Simulation summary

formula & symmetry & case & functional & remark & result & observed \\
\hline
KRbTiF4Cl2 & Cm, no. 8 & - & optB86b-vdW & doubtful: it relaxed to a cell whose proportions differ from the given one's by over 8% & volume per atom 20 Å³ per atom & - \\
CaZrGeO5 & C2/c, no. 15 & - & r²SCAN & - & softest optical mode frequency at q = 0 (negative if unstable) -34.54 cm^-1; ⟨ε∞⟩ 3.619; isotropically averaged refractive index n(λ → ∞) 1.903 & - \\
barium calcium niobium boride BaCaNb2B8 & Immm, no. 71 & - & r²SCAN & - & volume per atom 11 Å³ per atom & - \\
RbNaMgO2 & C2/c & - & PBEsol & - & formation energy -1.8 eV atom⁻¹ & - \\
CsCl-type KH & Pm-3m, no. 221 & (001) biaxial strain, ε = -1.2% & optPBE-vdW & - & volume per atom 19 Å³ per atom & unstrained KH (Fm-3m): volume = 23.15 Å³/atom (diffraction) \\
fluorite-type AuIn2 & - & - & BEEF-vdW & - & volume per atom 26 Å³ per atom & volume = 22.91 Å³/atom (diffraction) \\
manganese iron sulfide MnFeS2 & P-4m2, no. 115 & - & rVV10 & doubtful & formation energy -0.6 eV atom⁻¹ & - \\
LaTiPt2Zn & I-4m2 & - & PBEsol+DMFT & - & largest long-lived d-shell local moment in the paramagnetic state 0.316 Bohr magnetons; maximum instantaneous local moment of a d shell 1.642 Bohr magnetons; quasiparticle mass enhancement 1.158 & - \\
ZrTaMo2 intermetallic & Fm-3m, no. 225 & - & PBEsol & - & Debye characteristic temperature from elastic data 267.4 K & - \\
strontium calcium oxide SrCaO2 & Pnma, no. 62 & - & HSE06 & - & calculated minimum direct band gap 4.577 eV & - \\
niobium selenide Nb2Se & P4/nmm, no. 129 & - & r²SCAN+D3(BJ) & - & N(E) within ~0.4 eV of EF 0.540 states/eV per atom; frequency of the highest optical mode at Γ in the computed cell 263.9 cm^-1 & - \\
NaSbSe2 & R-3m, no. 166 & - & mBEEF & - & volume per atom 26 Å³ per atom & - \\
zirconium molybdenum titanium telluride ZrMoTiTe6 & R3, no. 146 & - & LDA & doubtful & formation energy -0.5 eV atom⁻¹ & - \\
W2RuN & P-6m2 & - & HSE06 & - & elastic stiffness coefficient c13 229.6 GPa; elastic stiffness coefficient c33 742.3 GPa; elastic stiffness coefficient c44 189.5 GPa; VRH Poisson's ratio 0.313; polycrystalline longitudinal elastic wave velocity vl 6.010 km/s; polycrystalline shear wave velocity 3.136 km/s & - \\
MoRuAu intermetallic & Fmm2, no. 42 & - & PBEsol & - & N(E) within ~0.4 eV of EF 0.783 states/eV per atom; frequency of the highest optical mode at Γ in the computed cell 239.3 cm^-1 & - \\
1T-VTe2 & P-3m1 & - & rVV10 & - & total magnetic moment per atom 0.4 Bohr magnetons per atom & - \\